Simulation summary

In experiments on unstrained SiO2 (P42/mnm), the highest zone-centre phonon is 966.2 cm⁻¹ (Raman). BKS (force field) gives orthorhombic tridymite (silica) in C222₁ (-0.8% uniaxial strain along [100]) (remark: without LO-TO splitting) a highest optical phonon frequency at Γ of 1263 1/cm.

WC gives MgGeN₂ (magnesium germanium nitride) in R3m (remark: without LO-TO splitting) a highest optical phonon frequency at Γ of 800 1/cm.

DFT-PBE gives sodium mercury oxide (Na₂HgO₂) in I4/mmm (+2.4% shear strain between [100] and [001]) (remark: without LO-TO splitting) a highest optical phonon frequency at Γ of 596 1/cm.

Experiment gives InSb (F-43m) a highest zone-centre phonon of 180 cm⁻¹ (zinc blende, Raman spectroscopy). DFT-PBEsol predicts that zincblende indium antimonide in F4̄3m (remark: without LO-TO splitting) has a highest optical phonon frequency at Γ of 173 1/cm.

MACE-MPA-0 (machine-learned potential) gives CoF2 in P42/mnm (on the lattice of MnF2) (remark: without LO-TO splitting) a highest optical phonon frequency at Γ of 360 1/cm.

PET-OMat-S+D3(BJ) (machine-learned potential) gives B₂NP in C2/m (remark: without LO-TO splitting) a highest optical phonon frequency at Γ of 1215 1/cm.

In the lab, Te (P3121) shows a highest zone-centre phonon of 141 cm⁻¹ (Raman at room temperature). PBEsol+D3 predicts that t-tellurium (remark: without LO-TO splitting) has a highest optical phonon frequency at Γ of 128 1/cm.

DFT-PBEsol gives TiW intermetallic in Cmmm (-3% biaxial strain in the (001) plane) (remark: without LO-TO splitting) a highest optical phonon frequency at Γ of 252 1/cm.

In experiments on unstrained RbAgF3 (tetragonal distorted perovskite, I4/mcm), the highest zone-centre phonon is 477 cm⁻¹ (powder, 300 K, Raman). SevenNet-0 (machine-learned potential) gives rubidium silver fluoride (RbAgF₃) in Pm3̄m (+0.5% uniaxial strain along [111]) (remark: without LO-TO splitting) a highest optical phonon frequency at Γ of 328 1/cm.

As measured, unstrained GaN (P63mc) has a highest zone-centre phonon of 692 cm⁻¹ (300 K, inelastic x-ray scattering). DFT-r2SCAN gives wurtzite gallium nitride (+1% biaxial strain in the (0001) plane) (remark: without LO-TO splitting) a highest optical phonon frequency at Γ of 689 1/cm.

In the lab, unstrained PbTe (Fm-3m) shows a highest zone-centre phonon of 31.69 cm⁻¹ (300 K, zone-centre TO phonon). DFT-r2SCAN predicts that altaite (lead telluride) (-2.4% uniaxial strain along [001]) (remark: without LO-TO splitting) has a highest optical phonon frequency at Γ of 62 1/cm.

DFT-PBE gives wurtzite AlP in P63mc (remark: without LO-TO splitting) a highest optical phonon frequency at Γ of 425 1/cm.

In experiments on CoO (Fm-3m), the highest zone-centre phonon is 335.2 cm⁻¹ (295 K, infrared reflectivity). DFT-PBEsol gives CoO (cobalt(II) oxide) in P4₂/mmc (remark: without LO-TO splitting) a highest optical phonon frequency at Γ of 624 1/cm.

SevenNet-l3i5 (machine-learned potential) gives tungsten molybdenum oxide (WMoO₆) in P4/mmm (remark: without LO-TO splitting) a highest optical phonon frequency at Γ of 930 1/cm.

DFT-PBEsol predicts that lithium tantalum fluoride (LiTaF₃) in P6₃/mmc (remark: without LO-TO splitting) has a highest optical phonon frequency at Γ of 561 1/cm.

PET-OMAD-S (machine-learned potential) predicts that GaAlAsSb in R3m (remark: without LO-TO splitting) has a highest optical phonon frequency at Γ of 350 1/cm.

rSCAN predicts that TlPbI₃ (thallium lead iodide) in Pm3̄m (remark: without LO-TO splitting) has a highest optical phonon frequency at Γ of 91 1/cm.

CHGNet 0.3.0 (machine-learned potential) predicts that SnGeO₄ in Cmmm (remark: without LO-TO splitting) has a highest optical phonon frequency at Γ of 734 1/cm.

PBE+D4 gives indium gallium nitride (InGaN₂) in P4̄m2 (+1% biaxial strain in the (001) plane) (remark: without LO-TO splitting) a highest optical phonon frequency at Γ of 600 1/cm.

Experiment gives Si0.5Ge0.5 (diamond-type random alloy, Fd-3m) a highest zone-centre phonon of 490 cm⁻¹ (film, 300 K, Raman scattering). MACE-MPA-0 (machine-learned potential) gives SiGe in R-3m (-1.5% biaxial strain in the (11-20) plane, other dimensions held) (remark: without LO-TO splitting) a highest optical phonon frequency at Γ of 428 1/cm.

DFT-PBEsol gives yttrium scandium indium nitride (Y₂ScInN₄) in P2/m (-2.4% biaxial strain in the (001) plane, other dimensions held) (remark: without LO-TO splitting) a highest optical phonon frequency at Γ of 609 1/cm.

PET-OMat-S (machine-learned potential) predicts that LaSi in Cmcm (on the lattice of YbSi) (remark: without LO-TO splitting) has a highest optical phonon frequency at Γ of 432 1/cm.

GFN1-xTB (tight binding) gives rocksalt titanium nitride (+1.5% uniaxial strain along [111], other dimensions held) (remark: without LO-TO splitting) a highest optical phonon frequency at Γ of 270 1/cm.

PET-MAD-S 1.6+D3(BJ) (machine-learned potential) gives thallium gallium aluminum nitride (TlGa₃AlN₅) in R3m (remark: without LO-TO splitting) a highest optical phonon frequency at Γ of 777 1/cm.

Experiment gives unstrained Se (trigonal, P3121) a highest zone-centre phonon of 233 cm⁻¹ (vibrational spectroscopy). PBE+D3(BJ) predicts that Se in P3121 (-1.2% biaxial strain in the (0001) plane) (remark: without LO-TO splitting) has a highest optical phonon frequency at Γ of 200 1/cm.

DFT-PBEsol gives rocksalt hafnium nitride in Fm3̄m (remark: doubtful; without LO-TO splitting) a highest optical phonon frequency at Γ of 503 1/cm.

MACE-MPA-0+D3(BJ) (machine-learned potential) gives HgZn5S6 in P3m1 (remark: without LO-TO splitting) a highest optical phonon frequency at Γ of 336 1/cm.

DFT-PBEsol gives a sheet of NbSe2 (remark: without LO-TO splitting) a highest optical phonon frequency at Γ of 295 1/cm.

DFT-PBE gives zirconium tantalum silicide (ZrTaSi₂) in Immm (remark: without LO-TO splitting) a highest optical phonon frequency at Γ of 357 1/cm.

rev-vdW-DF2 gives a two-dimensional structure of WSeTe (+4.8% biaxial strain in its plane) (remark: without LO-TO splitting) a highest optical phonon frequency at Γ of 258 1/cm.

r2SCAN+D3(BJ)-ATM predicts that zirconium tin sulfide (ZrSn₃S₈) in R3̄m (remark: without LO-TO splitting) has a highest optical phonon frequency at Γ of 337 1/cm.

PET-MAD-S 1.6+D3(BJ) (machine-learned potential) predicts that Ga4AlAsPSb3 in Cm (remark: without LO-TO splitting) has a highest optical phonon frequency at Γ of 345 1/cm.